Task: estimate the rev-vdW-DF2 result for the (10-10) surface of wurtzite CuI (space group P63mc) (14.5 Å film) (remark: doubtful: it includes the strain energy of another functional's geometry).
Answer: surface energy 0.23 J/m2

Q: What does DFT (PBEsol) give for Zr4CN3 (space group Pm-3m, cubic)?
A: The energy of formation is -1.71 eV/atom.

Q: What does MACE-MPA-0 (machine-learned potential) give for baddeleyite-type NbNO (space group P21/c)?
A: The volume is 11.1 Å³/atom.
Measurements on it find a volume of 10.65 Å³/atom (diffraction).

Task: estimate the DFT (PBE) result for copper at the cobalt position in SrCo2As2 (space group I4/mmm, tetragonal) (1 in 10).
Answer: substitution energy 0.61 eV